Simulation summary

According to PET-OMat-S+D3(BJ) (machine-learned potential), Sb2Se2Te in R3m (+2% biaxial strain in the (0001) plane) has a volume of 28.4 Å³/atom. In experiments on unstrained Sb2Se2Te (R3m), the volume is 28.79 Å³/atom (diffraction).
According to PBE+D3(BJ), AlB7P8 in Imm2 has a volume of 16.3 Å³/atom.
According to CHGNet 0.3.0 (machine-learned potential), Pb3SSe2 in P-3m1 has a volume of 29.1 Å³/atom.
According to PBE+D3, CdZnS2 in P-4m2 (-4.5% uniaxial strain along [100]) has a volume of 21.7 Å³/atom.
At the r²SCAN level, Pb2SeTe in P4mm (-0.5% [001] uniaxial strain) shows a volume of 32.6 Å³/atom.
According to LDA, WMoSi4 in Cmmm (+1.5% biaxial strain parallel to (100)) has a volume of 13.4 Å³/atom.
According to optB86b-vdW, WTaSe2Te2 in P-6m2 has a volume of 23.6 Å³/atom.
According to GGA-PBEsol, PbCaTi2O6 in R3m (-2% biaxial strain parallel to (0001)) has a volume of 11.6 Å³/atom.
According to GGA-PBE, Dy5Ni2Bi in I4/mcm has a volume of 25.0 Å³/atom.
According to r²SCAN, SnSi4Ge5 in I-4 has a volume of 22.5 Å³/atom.
According to rigid-ion Morse (force field), GeSiO4 in Cc (-2.4% biaxial strain parallel to (001)) (remark: doubtful: it relaxed to a cell whose proportions differ from the given one's by over 8%) has a volume of 16.2 Å³/atom.
According to LDA, B2 PtAl (+1.5% biaxial strain parallel to (001)) has a volume of 14.0 Å³/atom.
At the MACE-MPA-0 (machine-learned potential) level, Au3Ag2Sn in C2/m shows a volume of 19.2 Å³/atom.
At the PET-OMat-S (machine-learned potential) level, Sr2VSnS6 in P-3m1 (at 1.5 GPa) shows a volume of 23.1 Å³/atom.
At the SCAN level, AlInN2 in R-3m shows a volume of 10.4 Å³/atom.
According to GGA-PBE, Ta3Nb3Ru2C4 in P-3m1 (-2% uniaxial strain along [1-100]) has a volume of 13.0 Å³/atom.
At the GGA-PBE level, ZrSn2GeSi2N8 in Pm (-3% uniaxial strain along [001]) shows a volume of 14.0 Å³/atom.
According to PET-OMat-S (machine-learned potential), Co3Al2GeO8 in Imm2 (-0.75% [100] uniaxial strain) has a volume of 10.2 Å³/atom.
At the r²SCAN level, La2AuAgSb4 in P-4m2 shows a volume of 26.6 Å³/atom.
According to revPBE+D3(BJ), cubic Li2S (+1.2% biaxial strain parallel to (110)) has a volume of 14.1 Å³/atom. As measured, unstrained Li2S (Fm-3m) has a volume of 15.62 Å³/atom (diffraction).
According to PET-MAD-S 1.6 (machine-learned potential), HfZrO4 in P-4m2 (-1.5% biaxial strain parallel to (001)) has a volume of 10.9 Å³/atom.
According to rev-vdW-DF2, Sn in Ia-3 (-1% [001] uniaxial strain) has a volume of 33.9 Å³/atom. When unstrained Sn (I41/amd) is measured, the volume is 27.06 Å³/atom (298 K, diffraction).
According to GGA-PBE, Mg4Zn3O7 in Imm2 has a volume of 9.9 Å³/atom.
According to GGA-PBE, face-centered cubic Mo has a volume of 16.2 Å³/atom. Measurements on Mo (Im-3m) find a volume of 15.57 Å³/atom (diffraction).
At the PET-OMAD-S (machine-learned potential) level, InAlAsSb in R3m (external pressure of 2 GPa) shows a volume of 27.6 Å³/atom.
According to MACE-MPA-0 (machine-learned potential), Ca4Mg7Zn in Amm2 (+1% biaxial strain parallel to (001)) has a volume of 27.7 Å³/atom.
At the PBE+U level, Lu3MnO6 in Cmc21 shows a volume of 12.5 Å³/atom.
According to GGA-PBEsol, SnWO5 in Pm (external pressure of 15 GPa) has a volume of 12.0 Å³/atom.
At the PET-OMat-S (machine-learned potential) level, huntite-type LaSc3B4O12 shows a volume of 11.4 Å³/atom. Measurements on LaSc3B4O12 (Cc) find a volume of 11.10 Å³/atom (diffraction).
According to vdW-DF, alpha-SnO in P4/nmm (initial space group P4/nmm) has a volume of 21.2 Å³/atom. Measurements on it find a volume of 18.13 Å³/atom (296 K, diffraction).
At the PET-OMat-S (machine-learned potential) level, FePO4-II (-1% biaxial strain parallel to (001)) shows a volume of 11.1 Å³/atom. As measured, unstrained FePO4 (P3121) has a volume of 13.73 Å³/atom (diffraction).
At the GGA-PBE level, CoAgAl in I4mm (-0.8% [001] uniaxial strain) shows a volume of 14.0 Å³/atom.